First-principles data

Task: estimate the optPBE-vdW result for PtS3SeTi [P3m1, trigonal].
Answer: V/N 20.4 Å^3/atom

Task: estimate the LDA+SOC result for gamma′-AlNi3 [Pm-3m, cubic] (+2% uniaxial strain along [001], other dimensions held).
Answer: N(E) within ~0.2 eV of E_F 1.060 states/eV per atom, largest atomic spin magnetic moment 0.203 μB and max. abs. orbital moment on a single atom 0.013 μB
Measurements on unstrained AlNi3 (cubic Cu3Au type (L1_2), Pm-3m) find an ordered moment of 0.075 μB (for Ni, magnetisation).

Task: estimate the DFT-PBEsol result for CuRh3Ti4 [P4/mmm, tetragonal].
Answer: calculated band-gap energy 0.00 eV

Task: estimate the DFT (r2SCAN) result for O2Sr [C2/c, monoclinic].
Answer: shear modulus (VRH average) 31.82 GPa, E_VRH 82.93 GPa, VRH Poisson's ratio 0.303, polycrystalline longitudinal elastic wave velocity v_l 5.068 km s⁻¹, shear sound speed (polycrystalline) 2.694 km s⁻¹ and θ_D from elastic constants 362.6 K

Q: What does DFT-PBEsol give for monoclinic O3W [P2_1/c, monoclinic]?
A: The V/N is 13.7 Å^3/atom.
As measured, O3W (P21/c) has a volume of 13.24 Å³/atom (diffraction).

Task: estimate the hybrid DFT (HSE06) result for ScTiAuGa [P4mm].
Answer: lowest q = 0 optical phonon frequency ν_opt (minus sign if imaginary) 90.66 1/cm

Q: What does DFT-PBEsol give for In3Al2P3As2 [R3m]?
A: The V/N is 24.4 Å^3/atom.

Task: estimate the hybrid DFT (HSE06) result for BaMg2O3 [Immm, orthorhombic] (+0.8% biaxial strain in the (100) plane).
Answer: calculated band-gap energy 4.72 eV

Q: What does DFT (r2SCAN) give for TaSe2F [Imma]?
A: The V/N is 25.7 Å^3/atom.

Q: What does hybrid DFT (HSE06) give for Ag2As2Cs3K [Pm, monoclinic]?
A: The V/N is 36.1 Å^3/atom.

Task: estimate the DFT (r2SCAN) result for F3Mn [Pm-3m, cubic].
Answer: total magnetic moment per atom 1.00 μ_B/atom

Q: What does PET-MAD-S 1.6 (machine-learned potential) give for C2GaTi3 MAX phase?
A: The bulk modulus K is 156 GPa.

Task: estimate the DFT-PBEsol result for KAlSeTe [I212121] (+3.6% uniaxial strain along [010], other dimensions held).
Answer: elastic strain energy 6.290 meV/atom and uniaxial stress (tension positive) 1.690 GPa

Task: estimate the vdW-DF-cx result for Mg3NSb [Pm-3m, cubic] (-1.6% biaxial strain in the (001) plane).
Answer: calculated direct gap E_g,dir 0.899 eV
As measured, Mg3NSb (Pm-3m) has a smallest direct gap of 1.3 eV (film, 295 K, optical absorption onset).

Q: What does HSE12s give for Fe2MnNi [I4/mmm, tetragonal] (+2% biaxial strain in the (001) plane, other dimensions held) (remark: doubtful: the run may have ended in a false, metastable or unconverged electronic or spin state)?
A: The N(E) within ~0.2 eV of E_F is 0.540 states/eV per atom, the degree of spin polarisation around E_F is -57.23 % and the elastic strain energy is 7.820 meV/atom.

Task: estimate the hybrid DFT (HSE06) result for Au2F6Ti [P-31m, trigonal] (on the lattice of Ag2TiF6) (remark: without LO-TO splitting).
Answer: highest Γ-point phonon frequency 620 1/cm

Q: What does DFT-PBEsol give for Al3InN2Sb2 [R3m, rhombohedral]?
A: The V/N is 19.6 Å^3/atom.

Task: estimate the DFT-PBEsol result for Sc3SbS3 [Cm] (remark: doubtful).
Answer: hole effective mass m_h* harmonically averaged over directions 1.039 m₀

Task: estimate the DFT-PBEsol result for BaSrAg4 [Immm].
Answer: bulk modulus K 41 GPa

Q: What does DFT (r2SCAN) give for CuNbF6 [Fm-3m]?
A: The E_form is -2.82 eV per atom.

Q: What does hybrid DFT (HSE06) give for Ga3InZn [Cm, monoclinic]?
A: The V/N is 20.0 Å^3/atom.

Task: estimate the DFT-PBEsol result for ordered Sn0.6Si0.4 [I4_1/amd, tetragonal].
Answer: bulk modulus K 55 GPa

Task: estimate the DFT-PBEsol result for LiRh6Si4 [P-6m2].
Answer: N(E) within ~0.4 eV of E_F 0.437 states/eV per atom, shear modulus (VRH average) 80.66 GPa, E_VRH 214.0 GPa, single-crystal elastic constant C11 303.9 GPa, single-crystal elastic constant C12 162.3 GPa and single-crystal elastic constant C13 162.4 GPa

Task: estimate the DFT (r2SCAN) result for CuSr2Zn [R3m, rhombohedral] (+2.4% uniaxial strain along [11-20]).
Answer: V/N 33.0 Å^3/atom